monoclinic Pt<sub>7</sub>AsS<sub>13</sub> (P2/m) by DFT (r2SCAN) => computed electronic band gap 0.70 eV
hexagonal ordered Ta<sub>0.5</sub>Nb<sub>0.5</sub>N (P-6m2) by DFT (r2SCAN) => atomic volume 10.6 Å³/atom
orthorhombic Fe<sub>2</sub>O<sub>3</sub> (Pna2<sub>1</sub>) by r2SCAN+U => atomic volume 10.7 Å³/atom; vs experiment: volume 10.56 Å³/atom (diffraction)
trigonal ThMo<sub>2</sub>O<sub>8</sub> (P-3m1) by DFT (r2SCAN) => ω<sub>max</sub>(Γ) without LO-TO splitting 989 cm^-1, absolute Raman efficiency of the dominant line in the 700–1400 cm⁻¹ window 321.2 10⁻⁹ per cm and steradian, peak area of the strongest Raman mode in the 700–1400 cm⁻¹ region normalized to the area of the entire spectrum 35 %, combined scattering efficiency of all Raman peaks from 700 to 1400 cm⁻¹ (longitudinal optical phonons omitted) 612.5 10⁻⁹ per cm and steradian
tetragonal ordered CsSn<sub>0.5</sub>Ge<sub>0.5</sub> (P-42c) by DFT (r2SCAN) => magnetization M 0.00 Bohr magnetons per atom
Tl3Cu5O4 (P21/c) by r2SCAN+U => bulk elastic modulus 23 GPa
Li2BaSnS4 (I-42m) by an independent-particle absorption spectrum (r2SCAN+rVV10, shifted to HSE06's gap) => computed absorption onset relative to the band gap 0.53 eV, Δn at 589 nm 0.022, optical constant n at 589 nm 2.26
rhombohedral MgSeS (R3m) by HSE06+D3 => magnetization M 0.00 Bohr magnetons per atom
orthorhombic InGe<sub>2</sub>P (Pmn2<sub>1</sub>) by r2SCAN+rVV10 => magnetization M 0.00 Bohr magnetons per atom
orthorhombic Zn<sub>2</sub>BeO<sub>3</sub> (Imm2) by an independent-particle absorption spectrum (r2SCAN, shifted to HSE06's gap) => computed absorption onset relative to the band gap 0.06 eV, Δn at 589 nm 0.026, optical constant n at 589 nm 1.89
orthorhombic CoPN<sub>2</sub> (Fdd2) by DFT (r2SCAN) => ω<sub>max</sub>(Γ) without LO-TO splitting 980 cm^-1, minimum optical vibrational frequency 105 cm^-1, RMS phonon frequency 572 cm^-1
GeSiB2As4O13 (P1), (010) surface by DFT (r2SCAN) (remark: perhaps lowered by a distortion) => surface formation energy 0.41 J/m^2
rhombohedral CdInPS (R3m) by hybrid DFT (HSE06) => atomic volume 25.6 Å³/atom
rhombohedral HgAsP (R3m) by HSE06, with r2SCAN's spin-orbit correction => computed band gap energy E<sub>g</sub> of the photodiode material 0.83 eV
cubic Na<sub>3</sub>Li<sub>29</sub>Cu<sub>10</sub>Al<sub>22</sub> (I-43m) by DFT (r2SCAN) => magnetization M 0.00 Bohr magnetons per atom
rhombohedral Na<sub>11</sub>AgAl<sub>4</sub>F<sub>24</sub> (0001) (R3) by DFT (r2SCAN) => surface formation energy 0.46 J/m^2
rhombohedral PtS<sub>2</sub> (R-3m) by HSE06+D3 => magnetization M 0.00 Bohr magnetons per atom
monoclinic Mg<sub>8</sub>Ru<sub>5</sub>Os<sub>3</sub>B<sub>32</sub> (Pm) by r2SCAN+rVV10 => ΔE<sub>f</sub> -0.23 eV atom⁻¹
Cu2ZnTiTe4 (P-42m), temperature: 900, bands: hse06, carriers: holes, doping: 19 by AMSET without the carriers' screening of phonons (r2SCAN's bands fitted to HSE06's, with spin-orbit coupling) => AMSET thermopower at 900 K for 10¹⁹ cm⁻³ hole doping 435 μV/K
monoclinic SrPt<sub>2</sub>Ge<sub>2</sub> (P2<sub>1</sub>/c) by DFT (r2SCAN) => volumetric mass density 10.48 g cm⁻³, formation energy ΔE<sub>cp</sub> relative to the most competing phases -67 meV atom⁻¹, E<sub>coh</sub> per atom 5.04 eV atom⁻¹, electronic density of states at the Fermi level N(E<sub>F</sub>) 0.37 per eV per atom
rhombohedral LiSr<sub>4</sub>CeZn<sub>4</sub>P<sub>7</sub> (R3m) by DFT (r2SCAN) => ΔE<sub>f</sub> -1.03 eV atom⁻¹
orthorhombic KInTe (101) (Pnma) by DFT (r2SCAN) (remark: perhaps lowered by a distortion) => surface formation energy 0.19 J/m^2
orthorhombic LaAuIn<sub>4</sub> (Cmcm) by DFT (r2SCAN) => E<sub>p</sub>,mid/E<sub>p</sub>,max of the three principal plasma energies 0.98, α<sub>sol</sub> (flat surface) 32 %, visible light transmittance of a film 10 nm thick 19 %, plasmonic quality factor −ε<sub>1</sub>/ε<sub>2</sub> at 633 nm 0.35, optical reflectivity at a wavelength of 633 nm 64 %, polarization contrast in reflectance at 633 nm 8 points
schafarzikite-type ZnSb<sub>2</sub>O<sub>4</sub> by r2SCAN+rVV10 => bulk elastic modulus 59 GPa
antipolar orthorhombic ZrO<sub>2</sub> by an optimally tuned hybrid with spin-orbit coupling => computed electronic band gap 5.87 eV; vs experiment: ZrO2 (phase not stated): band gap 5.8 eV (gate oxide)
BeSiB2As4 (I-4), (001) surface by DFT (r2SCAN) => surface formation energy 1.24 J/m^2
rhombohedral CaZr<sub>2</sub>O<sub>2</sub>N<sub>2</sub> (R-3m) by rev-vdW-DF2 => atomic volume 14.6 Å³/atom
hexagonal Sb<sub>2</sub>Te<sub>3</sub> (P6<sub>3</sub>mc), temperature: 600, bands: hse06, carriers: holes, doping: 19 by AMSET without the carriers' screening of phonons (r2SCAN's bands fitted to HSE06's, with spin-orbit coupling) => AMSET thermopower at 600 K for 10¹⁹ cm⁻³ hole doping 128 μV/K, (S²σ)_max for hole doping (AMSET, T = 600 K) 10.4 μW/(cm K²), p-type PF_max (AMSET, best axis, 600 K) 17.7 μW/(cm K²), thermoelectric power factor (PF) anisotropy ratio, best/worst axis, with hole doping optimized for the best axis (AMSET, T = 600 K) 2.3, maximum p-type thermoelectric figure of merit at 600 K (assumed κ<sub>L</sub>) 0.25
rhombohedral Cu<sub>5</sub>Zn<sub>2</sub>Al<sub>5</sub> (R-3m) by r2SCAN, from the optical spectrum => free-carrier plasma frequency ω<sub>p</sub> 7.04 eV
stannite Ag<sub>2</sub>ZnSiSe<sub>4</sub>, temperature: 300 by DFT (r2SCAN) => c-axis lattice thermal conductivity at 300 K from the Boltzmann transport equation with r2SCAN 0.61 W/m-K
trigonal VMoO<sub>5</sub>F (P31m) by r2SCAN+U with the gap of HSE06, with independent particles => imaginary refractive index k of the film at 248 nm 1.24, refractive index n of the film at 248 nm 3.07
Cu3Ti2Ta2O12 (Pn-3) by r2SCANh => computed electronic band gap 2.65 eV